| Crystal | Symmetry | Case | Functional | Mean atomic volume [Å3/atom] | observed |
|---|---|---|---|---|---|
| ScAgGa | Imm2 | - | r²SCAN | 18.5 | - |
| germanium carbide (GeC) | R-3m | (10-10) in-plane biaxial strain of +1.5% | OFR2 | 12.7 | - |
| AgSnGaF6 | P312 | at 15 gigapascals | GGA-PBEsol | 12.4 | - |
| HfMo2VC4 | I4/mmm | - | PET-MAD-S 1.6 (machine-learned potential) | 10.4 | - |
| ZrPtGa | P6_3/mmc | under uniaxial strain of +1.5% in the [11-20] direction | r²SCAN+SOC | 17.2 | - |
| GaAl4N2P3 | I-4m2 | (001) in-plane biaxial strain of +1.6% | DFT-LDA | 15.5 | - |
| TaW3 | Immm | (001) in-plane biaxial strain of +2% | HISS | 16.5 | - |
| zinc metagermanate (ZnGeO3) | P-1 | - | MACE-MPA-0 (machine-learned potential) | 14.6 | - |
| La4P3Se | I4/mmm | - | LAK | 28.9 | - |
| AuSnSb2 | Cmmm | at 2 gigapascals | rev-vdW-DF2 | 26.4 | - |
| Nb4Co | I4/m | - | HSE | 16.3 | - |
| WAlC2 | P3m1 | - | TM | 12.5 | - |
| β-digallium triselenide | Cc | (001) in-plane biaxial strain of +1.6% | r²SCAN+rVV10 | 25.2 | unstrained Ga2Se3 (Cc): volume = 24.56 Å³/atom (diffraction) |
| KNa2H3F6 | C2/m | - | r²SCAN+D4 | 13.0 | - |
| GaAl2P2As | P3m1 | (0001) in-plane biaxial strain of +2.25% | GFN1-xTB (tight binding) | 22.6 | - |
| FeRhAl2 | P4/mmm | - | GGA-PBEsol | 12.3 | - |
| Ba2SrW2O9 | R-3m | - | DFT-LDA | 13.2 | - |
| pyrophyllite dehydroxylate (Al2Si4O11) | - | (001) in-plane biaxial strain of +2.25% | HSE06+D3(BJ) | 13.3 | unstrained Al2Si4O11 (P-1): volume = 13.06 Å³/atom (diffraction) |
| CdMgSSe | Pm | - | SCAN+rVV10 | 25.3 | - |
| gold tribromide (AuBr3) | P-1 | - | DFT-LDA | 27.0 | AuBr3 (P21/c): volume = 30.66 Å³/atom (diffraction) |
| ZnAgIn | P4/nmm | - | N12 | 18.6 | - |
| Pt3Te4Se2 | R3 | - | HSE06+D3(BJ) | 21.7 | - |
| CaInCl3 | Cmcm | - | GGA-PBEsol | 27.3 | - |
| CaZn4Se5 | I-4m2 | - | GGA-PBEsol | 24.4 | - |